r²SCAN+D3(BJ) gives PoCl (C2/m) (+2.25% (001) biaxial strain, out-of-plane dimension fixed) (remark: without LO-TO splitting) a highest-frequency Γ mode without LO–TO splitting of 257 cm⁻¹.
HSE06 gives AlNi₄Pt₂Ge₅ (I4/mmm) a density of states within about 0.4 eV of the Fermi energy of 0.297 states/eV per atom.
PBEsol gives Y3GaO6 (R3) (remark: doubtful) a reciprocal of the direction-averaged inverse hole effective mass of 2.653 m0.
In experiments on unstrained TlPF6 (Pa-3), the volume is 15.64 Å³/atom (diffraction). PET-OMat-S (machine-learned potential) gives TlPF₆ (thallium hexafluorophosphate) (R3̄m) (ε_biax = +0.8% in the (0001) plane) a cell volume per atom of 16.1 Å³ per atom.
In experiments on unstrained SnV3 (A15, Pm-3n), the band gap is 0 eV (a metal, no gap). PBEsol gives A15 SnV₃ (Pm3̄n) (ε_biax = -0.5% in the (001) plane) a calculated band gap of 0.00 eV.
AK13 predicts that Ga₂In₂P₃Sb (Cmm2) (remark: doubtful) has a one-third of the trace of the high-frequency dielectric tensor of 9.648 and a n_∞ (orientational average) of 3.106.
mBJ predicts that Mg₃BN₃ (magnesium boron nitride) (P4/mmm) (+1.6% (001) biaxial strain, out-of-plane dimension fixed) has a calculated min. direct gap of 1.300 eV.
r2SCAN gives BaO₂ (barium peroxide) (Immm) a Γ-point frequency of the computational cell's topmost phonon branch of 870.6 cm⁻¹.